DFT results

Compound	Space group	Case	measured	Method	Remark	Result
Eu<sub>2</sub>GeP<sub>2</sub>	Ibam	-	-	PBE+U	-	E<sub>form</sub> -0.68 eV per atom
magnesium germanium nitride	R3m	-	-	LDA	-	average volume per atom 11.6 A^3/atom
NaNbS2	P63/mmc	+3% biaxial strain in the (10-10) plane	-	r²SCAN	without LO-TO splitting	highest Γ-point phonon frequency 398 cm^-1
In<sub>4</sub>PAs<sub>3</sub>	P-43m	-	-	r²SCAN	-	minimum optical phonon frequency ω<sub>min</sub> at the Γ point (imaginary modes negative) 55.74 cm^-1
Nd2SbO2	I4/mmm	-1% biaxial strain in the (110) plane	unstrained Nd2SbO2 (I4/mmm): a = 3.965 Å (single crystal, 293 K, single-crystal X-ray diffraction)	PBE	-	unit cell dimension a 3.955 Å; c-axis length 13.57 Å; crystal density 6.918 g/cm3; mean NN distance 2.552 Å; min. Nd–1NN distance 2.303 Å; distance from neodymium to the furthest atom in its first coordination sphere 2.303 Å
Co<sub>2</sub>PtNi<sub>5</sub>	P4/mmm	-	-	PBEsol	-	density of electronic states g(E) within roughly 0.2 eV on either side of the Fermi level 1.421 states/eV per atom; spin polarization around the Fermi energy -76.84 %; maximum local spin moment 1.831 μB
Zn5Se2Te3	I-4m2	-	-	Stillinger-Weber (force field)	-	elastic tensor component C<sub>44</sub> 33.50 GPa; isotropic Poisson ratio (VRH) 0.318; v<sub>L</sub> (polycrystal) 4.445 km/s; speed of sound (shear waves, polycrystal) 2.295 km/s; Debye temperature from elastic constants 257.8 K
ZrSi<sub>2</sub>N<sub>4</sub>	Pm	ε_[010] = -3.6%, uniaxial	-	GFN1-xTB (tight binding)	doubtful	CBM effective mass 3.73 m0
bismuth-II	-	-	Bi (phase not stated): band gap 0.8 eV (monolayer, planar honeycomb bonded to SiC(0001), topologically nontrivial gap)	r²SCAN	-	computed energy gap 0.00 eV
Fe<sub>4</sub>Ni	Fmmm	-1% biaxial strain parallel to (001)	-	LDA	-	density of electronic states g(E) within roughly 0.2 eV on either side of the Fermi level 0.988 states/eV per atom; spin polarization around the Fermi energy -5.22 %; maximum local spin moment 2.493 μB
Ti2SiGe	Pmmm	-	-	LDA	-	average volume per atom 14.5 A^3/atom
Pt<sub>4</sub>S<sub>4</sub>Se<sub>3</sub>Te	P3m1	-	-	SCAN	-	density of electronic states g(E) within roughly 0.4 eV on either side of the Fermi level 0.478 states/eV per atom
LaScCu2O4	#12	-	-	SevenNet-0 (machine-learned potential)	-	E<sub>form</sub> -2.33 eV per atom
Sn<sub>5</sub>STe<sub>4</sub>	I4/mmm	-0.5% biaxial strain parallel to (001)	-	PET-OMAD-S (machine-learned potential)	-	average volume per atom 29.3 A^3/atom
RbNbN<sub>2</sub>	R-3m	-	-	r²SCAN	-	computed energy gap 1.10 eV
CsKGe<sub>2</sub>Cl<sub>6</sub>	P4/mmm	-	-	PBEsol	-	unit cell dimension a 5.167 Å; c-axis length 10.35 Å; crystal density 3.185 g/cm3; mean NN distance 2.788 Å; min. Ge–1NN distance 2.558 Å; distance from germanium to the furthest atom in its first coordination sphere 2.617 Å
BiSbSeTe<sub>2</sub>	-	2D slab	-	HSE06	-	computed lowest direct bandgap 1.702 eV
Sc<sub>2</sub>InGaSe<sub>6</sub>	R3	-2% biaxial strain parallel to (0001)	-	PBEsol	-	elastic strain energy 6.658 meV per atom; average of the two in-plane principal stresses (tension taken as positive) -2.220 GPa
NaV<sub>2</sub>F<sub>7</sub>	Cmmm	-	-	PBE+U	-	unit cell dimension a 6.400 Å; lattice parameter b 10.19 Å; c-axis length 3.976 Å
Ga6InAlN8	P-42m	-0.5% biaxial strain in the (001) plane	-	HSE06@PBE	-	computed energy gap 2.79 eV
HgV<sub>2</sub>P<sub>4</sub>O<sub>14</sub>	P-1	-2% biaxial strain parallel to (010)	-	r²SCAN	-	maximum local spin moment 1.824 μB
In<sub>4</sub>AlP<sub>4</sub>As	Cm	-	-	PBE0	-	computed energy gap 2.00 eV
TaWS<sub>3</sub>Te	P3m1	-	-	MACE-MPA-0 (machine-learned potential)	doubtful: it includes the strain energy of another functional's geometry	E<sub>form</sub> -0.73 eV per atom
SnHfSiO<sub>6</sub>	P2	ε_[010] = -1.5%, uniaxial	-	PET-OMAD-S (machine-learned potential)	-	average volume per atom 19.9 A^3/atom